Computed values

| Crystal | Space group | Case | Method | Remark | Result | lab value |
|---|---|---|---|---|---|---|
| ordered PtSn0.5Si0.5 | Pmc21, #26 | - | GGA-PBE | - | mean density of states in a window of roughly ±0.2 eV centred on E_F 0.269 states/eV per atom | - |
| TiNbAlC | P-6m2 | - | GGA-PBEsol | - | stiffness matrix element C33 285.2 GPa; stiffness matrix element C44 132.3 GPa; isotropic Poisson ratio (VRH) 0.214; polycrystalline longitudinal elastic wave velocity v_l 7.814 km s⁻¹; shear sound speed (polycrystalline) 4.715 km s⁻¹; Debye temperature from elastic wave velocities 645.3 K | - |
| Ti4O5 | I4/m, #87 | - | DFT-LDA | - | volume per atom 9.6 Å³ per atom | - |
| IrPt | R-3m, #166 | under biaxial strain of +3% in the (10-10) plane | r²SCAN | - | mean density of states in a window of roughly ±0.2 eV centred on E_F 1.365 states/eV per atom; mean magnitude of the group velocity on the Fermi surface 4.644 10⁵ m/s; E_strain 38.31 meV atom⁻¹; average in-plane stress (tensile positive) 13.08 GPa | - |
| ordered Hf0.75Zr0.25O2 | Pmm2, #25 | under biaxial strain of +2.4% in the (100) plane | GGA-PBE | - | unit-cell parameter a 3.531 Å; b-axis length 7.366 Å; cell parameter along the c axis 5.368 Å; mass density 8.976 g cm⁻³; mean nearest-neighbour (NN) spacing 2.055 Å; minimum first-shell distance around Zr 2.050 Å | - |
| vacancy-ordered double perovskite Cs2TeCl6 | - | -0.5% axial strain in the [110] direction | GGA-PBEsol | - | volume per atom 31.5 Å³ per atom | unstrained Cs2TeCl6 (Fm-3m): volume = 31.69 Å³/atom (diffraction) |
| InGaTeSe | Ima2, #46 | +2% axial strain in the [100] direction | HSE03 | doubtful: the gap is so narrow that the bands may be crossed or inverted | computed lowest direct band-gap energy E_dir 0.113 eV | - |
| MnFe3 | P2/m, #10 | - | rSCAN | doubtful | volume per atom 12.4 Å³ per atom | - |
| Ti2CN | R-3m | +2.25% biaxial strain in the (0001) plane | GFN1-xTB (tight binding) | - | volume per atom 9.8 Å³ per atom | - |
| AuSbS2 | C2/c, #15 | - | r²SCAN | - | conduction-band effective mass 0.54 m₀ | - |
| Ti4InAlC2 | P-6m2, #187 | under biaxial strain of -3% in the (0001) plane | PET-OMAD-S (machine-learned potential) | - | E_strain 25.61 meV atom⁻¹; average in-plane stress (tensile positive) -9.996 GPa | - |
| LaYNb2O8 | C2, #5 | -0.5% axial strain in the [010] direction | GGA-PBE | - | longest La bond length in the first coordination shell 2.515 Å; mean ε_trans 0.085 % | - |
| Fe3Ni5Pt8 | Amm2 | - | GGA-PBEsol | - | mean density of states in a window of roughly ±0.4 eV centred on E_F 1.188 states/eV per atom; spin polarization near E_F -34.28 %; maximum site-projected spin moment 2.981 μ_B | - |
| Rb2KCoPb4 | Pmmn, #59 | - | GGA-PBE | - | unit-cell parameter a 6.898 Å; b-axis length 14.35 Å; cell parameter along the c axis 6.480 Å | - |
| In4SbN3 | P-43m, #215 | - | SevenNet-l3i5 (machine-learned potential) | - | bulk modulus B 90 GPa | - |
| ScYAl2O6 | P4/mmm, #123 | - | MACE-MPA-0 (machine-learned potential) | - | bulk modulus B 203 GPa | - |
| LuScO3 | R3m | +3% uniaxial strain along [0001] | GGA-PBEsol | without LO-TO splitting | highest Γ-point phonon frequency 595 cm^-1 | - |
| Ba2SrTi3O9 | P4mm, #99 | - | GGA-PBE | - | volume per atom 13.1 Å³ per atom | - |
| CuPt-ordered Ga0.5Al0.5As | - | - | HSE | - | computed E_gap 1.53 eV | - |
| Hf5Zr5Pt6 | Amm2 | +1.5% biaxial strain in the (001) plane, other dimensions held | r²SCAN | - | mean nearest-neighbour (NN) spacing 2.788 Å; minimum first-shell distance around Zr 2.705 Å; longest Zr bond length in the first coordination shell 3.484 Å | - |
| Pt7FeNi8 | Fmmm, #69 | - | GGA-PBE | - | mass density 14.86 g cm⁻³; mean nearest-neighbour (NN) spacing 2.608 Å; unit-cell parameter a 5.389 Å; b-axis length 10.78 Å; cell parameter along the c axis 14.55 Å; average Pt-site bond length (14 nearest neighbors) 2.799 Å | - |
| ordered Hf0.5Ti0.5Si | Pmc21, #26 | -1.2% axial strain in the [100] direction | CHGNet 0.3.0 (machine-learned potential) | - | E_strain 0.362 meV atom⁻¹; tension-positive uniaxial stress -0.740 GPa | - |
| Hf4Co7Ge6 | Im-3m, #229 | at 7.5 GPa | GGA-PBEsol | doubtful: the average over energy may be far from the value at the Fermi level itself, and can even change the other way | mean density of states in a window of roughly ±0.4 eV centred on E_F 0.428 states/eV per atom | - |
| ordered Ge0.25Si0.75 | P3m1, #156 | under biaxial strain of -3% in the (0001) plane | GGA-PBE | doubtful: the gap is so narrow that the bands may be inverted | conduction-band effective mass 0.25 m₀ | - |